First-principles data

[PBEsol] V3W4N7 (P3m1): volume = 9.4 Å³ per atom
[RPBE] Al2PSb (R3m), at 2 GPa: volume = 25.0 Å³ per atom
[r2SCAN+D3(BJ)] 1T-TiSSe: volume = 20.4 Å³ per atom
[PET-OMat-S (machine-learned potential)] CrInO3 (R3c), -1% biaxial strain in the (11-20) plane: volume = 11.4 Å³ per atom
[GFN1-xTB (tight binding)] rock-salt GaAs: volume = 19.6 Å³ per atom [measured: GaAs (F-43m): volume 22.59 Å³/atom (diffraction)]
[rigid-ion Morse (force field)] ZnSnO3 (R32): volume = 11.1 Å³ per atom
[r²SCAN] KAsSiO (R3m): volume = 32.1 Å³ per atom
[PBEsol] rock-salt MgS (Fm-3m), +0.75% biaxial strain in the (111) plane: volume = 17.5 Å³ per atom [measured: unstrained MgS (Fm-3m): volume 17.61 Å³/atom (diffraction)]
[LAK] rock-salt CsCl, at 1 GPa: volume = 40.2 Å³ per atom [measured: CsCl (Fm-3m) at ambient pressure: volume 43.24 Å³/atom (diffraction)]
[PBE] CsCl-type FeCo: volume = 11.5 Å³ per atom [measured: volume 11.66 Å³/atom (diffraction)]
[PBE] In9NiCoK (P-6m2), +1.2% biaxial strain in the (10-10) plane: volume = 25.0 Å³ per atom
[r²SCAN] BiLi2SbS4 (Pmma), at 1 GPa: volume = 20.4 Å³ per atom
[PET-OMat-S (machine-learned potential)] TaRuRhCo (Pmmm), at 7.5 GPa: volume = 13.5 Å³ per atom
[LDA] SnSi3 (R-3m): volume = 24.2 Å³ per atom
[rigid-ion Morse (force field)] Ba3ZrSn2O9 (Cmmm), -0.75% biaxial strain in the (001) plane: volume = 14.1 Å³ per atom
[PBEsol] AlVO3 (R32), +0.5% biaxial strain in the (0001) plane: volume = 9.3 Å³ per atom
[PBEsol] L12 FePd3 (Pm-3m): volume = 14.0 Å³ per atom
[LDA] Sn2NiAg5 (Pmm2), +1% uniaxial strain along [100]: volume = 16.7 Å³ per atom
[r2SCAN+rVV10] Ga3PAsSb (Imm2): volume = 23.5 Å³ per atom
[PBE] Zn2MnBa (P4/mmm), spins ferromagnetic: volume = 22.0 Å³ per atom
[r²SCAN] Ir: volume = 14.2 Å³ per atom [measured: volume 14.15 Å³/atom (diffraction)]
[PBEsol] AlCo2Ir (Immm), -1% uniaxial strain along [100]: volume = 12.0 Å³ per atom
[PET-MAD-S 1.6 (machine-learned potential)] NiTiSi2 (P4/mmm), +0.8% uniaxial strain along [001]: volume = 12.5 Å³ per atom
[MACE-MPA-0 (machine-learned potential)] W2MoGeSi5 (Cm), +2% biaxial strain in the (100) plane: volume = 14.2 Å³ per atom
[GFN1-xTB (tight binding)] Mo4SSe7 (P3m1), -0.5% biaxial strain in the (0001) plane (remark: doubtful: it relaxed to a cell whose proportions differ from the given one's by over 8%): volume = 19.8 Å³ per atom
[PET-OMAD-S (machine-learned potential)] Al2Cu2Se3Te (C2), +1.6% uniaxial strain along [100]: volume = 22.7 Å³ per atom
[SevenNet-0 (machine-learned potential)] Al8Cu3Pt (C2): volume = 15.2 Å³ per atom
[MACE-MPA-0+D3(BJ) (machine-learned potential)] Al3P2As (I-4m2): volume = 20.9 Å³ per atom
[PBE] AuPtCs2F6 (Fm-3m): volume = 19.5 Å³ per atom
[LDA] CdSnSTe (P4/mmm): volume = 25.0 Å³ per atom
[LAK] Zn2Mg2S3Se (P3m1) (remark: doubtful: the cell isn't fully relaxed): volume = 22.4 Å³ per atom
[LDA] Al2GaN3 (Immm), +0.8% uniaxial strain along [100]: volume = 8.5 Å³ per atom